With GGA-PBE, we obtain for MgCdZn₂O₄ (#8) a cell volume per atom of 13.4 Å3/atom.

In the lab, LiGaO2 (Pna21) shows a volume of 10.75 Å³/atom (diffraction). With PET-OMAD-S (machine-learned potential), we obtain for lithium gallate (#33) a cell volume per atom of 10.8 Å3/atom.

With GGA-PBE, we obtain for PtPdNi₂Si₄ (#6) (under biaxial strain of -2.4% in the (010) plane) a cell volume per atom of 13.6 Å3/atom.

With rigid-ion Morse (force field), we obtain for MgZn2O3 (Imm2) (+0.8% biaxial strain in the (001) plane) a cell volume per atom of 11.8 Å3/atom.

With GGA-PBE, we obtain for ordered PbS₀.₅Se₀.₅ (#166) a cell volume per atom of 28.5 Å3/atom.

With GGA-PBE, we obtain for GeHf5N8 (Pm) a cell volume per atom of 15.5 Å3/atom.

Calculations on ZnSnSbBi (#160) with GGA-PBE yield a cell volume per atom of 28.3 Å3/atom.

As measured, PtTe2 (P-3m1) has a volume of 24.43 Å³/atom (diffraction). With DFT-LDA, we obtain for moncheite (platinum ditelluride) a cell volume per atom of 23.8 Å3/atom.